Simulation summary

Experiment gives undoped LaAlO3 (R-3c) a band gap of 5.6 eV (single crystal, optical measurement). Calculations on aluminum-site ruthenium in rhombohedral perovskite lanthanum aluminium oxide (1 in every 8 substituted) with PBEsol yield a calculated largest energy gap near the Fermi level of 2.057 eV and a calculated energy gap between occupied and unoccupied states of 0.000 eV.
Calculations on a neutral nickel-site vacancy (9-fold site) in ScNiAl [P31m, no. 157] (supercell size: 27 atoms, reference: pure elements) with HSE06 (remark: doubtful: it includes the strain energy of another functional's geometry) yield a defect formation enthalpy ΔHf of 1.50 eV.
Calculations on a (10-10)-cut slab of Sc3Ir2In3 (film thickness ~13 Å, plane indexed on the ordered lattice, Mg replacing the outermost Sc atoms) with r2SCAN yield a vacuum work function of 3.89 eV.
Experimentally, bulk VMoC (hexagonal) has a band gap of 0 eV (a metal, no gap). Calculations on the (11-20) surface of VMoC [P3m1] (7.4 Å film) with HSE06 yield a calculated energy gap of 0.00 eV.
Calculations on RbCaVI4Cl2 [C2, no. 5] with PBEsol yield a calculated energy gap of 0.00 eV.
Calculations on BaAg2SnS2Se2 [C2, no. 5] with PET-OMAD-S (machine-learned potential) yield a V/N of 25.7 Å³/atom.
With PBEsol, we obtain for the (001) surface of CsAgTeS3 [P21/c] (8.2 Å film) a mean NN distance of 2.555 angstrom, a film thickness (nucleus to nucleus) of 9.012 angstrom and a minimum atomic pair distance r_min of 2.326 angstrom.
With BLYP, we obtain for GeSi5 [P2/c, no. 13] (remark: doubtful: it includes the strain energy of another functional's geometry) a ΔEf of 0.03 eV/atom.